Crystal & Symmetry & Case & Theory & Remark & Result & observed \\
\hline
2H-InAs & - & - & DFT-LDA & without LO-TO splitting & top optical phonon 217 cm⁻¹ & InAs (P63mc): highest zone-centre phonon 217.2 cm⁻¹ (nanostructure, 78 K, Raman scattering) \\
NiInCu2 & I-4m2 & - & GGA-PBEsol & - & elastic constant C13 141.2 GPa; elastic constant C33 169.3 GPa; elastic constant C44 75.01 GPa; Drude plasma energy (mean over directions) 7.198 eV; Drude plasma energy (in the basal plane) 6.835 eV; Drude plasma energy (along c) 7.875 eV & - \\
HfSi2GeS8 & Cmm2 & - & HSE & - & volume 19 Å³ per atom & - \\
Ti3Rh2Ag & P4/mmm & - & GGA-PBEsol & - & bulk modulus 164 GPa & - \\
ordered CuS0.5Te0.5 & P-4m2 & +0.8% biaxial strain in the (100) plane & PBEsol+DMFT & - & largest lasting moment of a d shell in the paramagnet 0.012 μB; largest instantaneous moment of a d shell 0.425 μB; mass enhancement of the quasiparticles 1.010 & - \\
Y3Sc2GaN6 & P3m1 & - & HSE & - & calculated smallest direct gap 1.926 eV & - \\
SrAgGe3 & I4mm & - & SevenNet-0 (machine-learned potential) & - & shear modulus (Hill average) 8.05 GPa; Young's modulus (Hill average) 23.04 GPa; elastic constant C11 61.14 GPa; elastic constant C12 50.73 GPa; elastic constant C13 51.74 GPa; elastic constant C33 76.13 GPa & - \\
beta-NiMn & - & +4.5% uniaxial strain along [111], other dimensions held & HISS & - & net moment 2.5 μB per atom & - \\
Si3C & P-4m2 & -0.8% biaxial strain in the (001) plane & M06-SX & - & density of states within about 0.2 eV of the Fermi level 0.068 states/eV per atom & - \\
Al2WO6 & P-31m & - & PET-MAD-S 1.6 (machine-learned potential) & - & volume 9 Å³ per atom & - \\
AlInN2 & P-4m2 & +3% uniaxial strain along [100], other dimensions held & r²SCANh & - & calculated band gap 2.0 eV & Al0.5In0.5N (alloy, wurtzite, P63mc): optical gap 2.56 eV (film, sputtered on sapphire, degenerate n-type 10^20-10^21 cm-3, Burstein-Moss shifted) \\
MgAu2O4 & I41/a & - & r²SCAN & - & hole mass (harmonic mean over directions) 0.889 m_e & - \\
Sn4PbS2Se3 & Imm2 & at 2 GPa & PET-OMat-S (machine-learned potential) & - & lowest optical phonon at the zone centre (negative if imaginary) -63.65 cm⁻¹ & - \\
WPtCd & P4/nmm & -3% biaxial strain in the (001) plane & MACE-MPA-0 (machine-learned potential) & - & lowest optical phonon at the zone centre (negative if imaginary) 30.64 cm⁻¹ & - \\
PdCd2Au & Fmmm & - & r²SCAN+SOC & - & density of states within about 0.4 eV of the Fermi level 0.332 states/eV per atom & - \\
D019 Ni3In & - & - & GGA-PBEsol & without LO-TO splitting & top optical phonon 272 cm⁻¹ & - \\
CdI2-type HfS2 & - & at 4 GPa & r²SCAN+D3(BJ) & - & change in volume -8.257 % & - \\
In2Ga3As4Sb & R3m & -2% biaxial strain in the (0001) plane & r²SCAN & - & volume 26 Å³ per atom & - \\
ordered Ba2BO3Br0.5Cl0.5 & P3m1 & - & HSE & - & energy of formation -2.9 eV per atom & - \\
LiCuGa2Se2S2 & C2 & +2.4% biaxial strain in the (010) plane & HSE & - & strain normal to the (010) plane -2.770 % & - \\
B19 MoIr & Pmma & - & GGA-PBEsol & - & lattice constant a 4.407 Å; lattice constant b 2.747 Å; lattice constant c 4.798 Å; density 16.48 g/cm³; mean distance to the nearest neighbour 2.701 Å & a = 4.429, b = 2.752, c = 4.804 Å (polycrystal, X-ray powder diffraction, on the paper's own axes) \\
CaCuPtSi2 & I-4m2 & +2.4% biaxial strain in the (001) plane & rVV10 & - & density of states within about 0.2 eV of the Fermi level 0.444 states/eV per atom; energy relative to the unstrained cell 7.934 meV/atom; mean in-plane stress, positive in tension 3.039 GPa & - \\
Zr5Zn & P-62m & +2.25% shear strain between [1-100] and [11-20] & MACE-MPA-0 (machine-learned potential) & - & energy relative to the unstrained cell 0.814 meV/atom; shear stress 0.530 GPa & - \\
BeO & P42/mnm & +2.4% biaxial strain in the (001) plane, other dimensions held & HSE & - & calculated band gap 8.7 eV & unstrained BeO (P63mc): band gap 10.6 eV \\